Computed values

formula, symmetry, case, theory, remark, result, experiment
NbRh2Fe, P4/mmm, -, rVV10, -, magnetic moment per atom 0.79 μB per atom, -
BaOsF6, R-3m, -, PBEsol, -, E_f -2.52 eV atom⁻¹, -
AuAg4Zn4, I4/mmm, -, MACE-MPA-0 (machine-learned potential), doubtful: it relaxed to a cell whose proportions differ from the given one's by over 8%, elastic stiffness constant C44 46.35 GPa; Poisson's ratio (Hill) 0.403; polycrystalline longitudinal elastic wave velocity vl 3.336 km/s; polycrystalline shear wave velocity 1.347 km/s; ΘD (elastic) 178.8 K, -
Ti3HfO, Pm-3m, -, SevenNet-0 (machine-learned potential), -, Hill shear modulus 18.92 GPa; E_Hill 54.74 GPa; elastic stiffness constant C11 179.1 GPa; elastic stiffness constant C12 168.1 GPa; elastic stiffness constant C44 40.38 GPa; Poisson's ratio (Hill) 0.447, -
Y2Pd3ZnSi4, P-4m2, "(001) biaxial strain, ε = +1%", PET-OMAD-S (machine-learned potential), -, energy relative to the unstrained structure 0.839 meV/atom; half-trace of the in-plane stress tensor (compression negative) 0.840 GPa, -
Bi3SbS3, P21/m, -, WC, doubtful: it includes the strain energy of another functional's geometry, E_f -0.21 eV atom⁻¹, -
Co7Al, Fm-3m, -, AM05, -, magnetic moment per atom 1.12 μB per atom, -
montroydite (HgO), -, -, LDA, -, CBM effective mass 0.99 m_0, -
Pu2Rh2In, P4/mbm, +2.4% uniaxial strain along [100], HISS, -, DOS within ~0.2 eV of EF 0.415 states/eV per atom; spin polarization ratio near the Fermi energy 18.71 %; largest single-site spin moment (m_max) 4.729 μ_B, -
RbLa2TlSe4, P-6m2, -, rMS-RPBEl, -, mean atomic volume 34.4 Å³/atom, -
Ta3Nb2VAs3P3, C2, "uniaxial [001] strain of +4.5%, laterally clamped", r2SCAN, -, energy relative to the unstrained structure 35.52 meV/atom; uniaxial stress (tension positive) 14.67 GPa, -
SrCaAu2Sn2, P-3m1, -, PET-OMat-S (machine-learned potential), -, Hill shear modulus 27.61 GPa; E_Hill 69.60 GPa; elastic stiffness constant C11 114.7 GPa; elastic stiffness constant C12 43.02 GPa; elastic stiffness constant C13 23.13 GPa; elastic stiffness constant C33 59.06 GPa, -
beta-Al2TiO5, Cmcm, +2.4% biaxial (001) strain at constant perpendicular cell length, HSE06, -, computed lowest direct bandgap 4.843 eV, -
MgCdHg2Te4, P3m1, -, HSE06, -, computed lowest direct bandgap 0.599 eV, -
Ni4Sn3Sb, C2/c, -, optPBE-vdW, -, computed bandgap energy 0.00 eV, -
Pb3O4, Pbam, +0.5% biaxial strain in the (001) plane, HSE06, -, mean atomic volume 17.6 Å³/atom, "unstrained Pb3O4 (P42/mbc): volume 18.20 Å³/atom (293 K, diffraction)"
Cd2Zn3Se3Te2, R3m, constrained to the Hg2Zn3Se3Te2 lattice, HSE06, -, computed lowest direct bandgap 0.823 eV, -
Cd2AlIn3S8, R-3m, -, r2SCAN, -, mean atomic volume 22.3 Å³/atom, -
Sc2InGaN4, Ima2, -, HSE06, -, computed bandgap energy 2.94 eV, -
SnBrI, Pnma, "(001) biaxial strain, ε = +0.5%", r²SCAN+rVV10, -, mean atomic volume 34.4 Å³/atom, -
L12 ScPd3, Pm-3m, -, HSE06, -, DOS within ~0.4 eV of EF 0.407 states/eV per atom, -
Ba2Zr2S5, P4/mmm, -, PBEsol, -, E_f -1.81 eV atom⁻¹, -
HgPb3S2SeTe, I4mm, -, r2SCAN, -, mean atomic volume 29.0 Å³/atom, -
BiMoN3, Ama2, -, PET-OMAD-S (machine-learned potential), without LO-TO splitting, top zone-centre optical mode 849 1/cm, -
Cs2Rb2KCuP2, R-3m, -, MACE-MPA-0 (machine-learned potential), -, mean atomic volume 34.9 Å³/atom, -
Pb5Sn2S7, C2/m, at 2 GPa, mTASK, -, median optical excitation energy 3.872 eV, -
Ni5AuIn2, I4/mmm, -, r²SCAN-L, -, DOS within ~0.2 eV of EF 0.787 states/eV per atom; largest single-site spin moment (m_max) 0.251 μ_B, -
Ba2La2O5, P4/mmm, on the lattice of Ba2Y2O5, HSE06, doubtful, direction-averaged hole mass mh (harmonic mean) 1.060 m_0, -
Zn4P6N12S, I-43m, -, GLLB-SC, -, computed lowest direct bandgap 6.823 eV, -
Pb7Se3Te4, R3m, -, PBEsol, doubtful, direction-averaged hole mass mh (harmonic mean) 0.116 m_0, -
CoNiAgCu, Pmm2, -0.5% [001] uniaxial strain, LDA, -, mean atomic volume 11.8 Å³/atom, -
CaLaPt2Ni6B2, P6/mmm, "(0001) biaxial strain, ε = +1%", PBEsol, -, DOS within ~0.4 eV of EF 0.469 states/eV per atom; energy relative to the unstrained structure 2.541 meV/atom; half-trace of the in-plane stress tensor (compression negative) 3.057 GPa, -